- HfSbTe (space group P4/nmm, no. 129): r2SCAN, with independent particles film's extinction coefficient k at 365 nm 2.80, film's refractive index n at 365 nm 3.68
- chalcopyrite-type CuPN₂: r2SCAN formation energy -0.27 eV per atom
- CrMoO₃ (space group R-3, no. 148): r2SCAN+U magnetic moment 0.00 μB per atom
- Cu₂HgSiTe₂S₂(100) surface (space group C2, no. 5): r2SCAN ionization energy 4.82 eV
- Lu2Si2O7 (space group P21/c): HSE06 volume 12.5 Å³ per atom; vs observed: Lu2Si2O7 (C2/m): volume = 12.51 Å³/atom (293 K, diffraction)
- InNb₄O₅F(001) surface (space group P4/mmm, no. 123): r2SCAN work function 3.78 eV
- LiAgIn₂Te₄ (space group I-4, no. 82): r2SCAN+rVV10 bulk modulus 35 GPa
- CuGaGeSiP₄(101) surface (space group I-4, no. 82): r2SCAN (remark: may be polar) surface energy 1.08 J/m²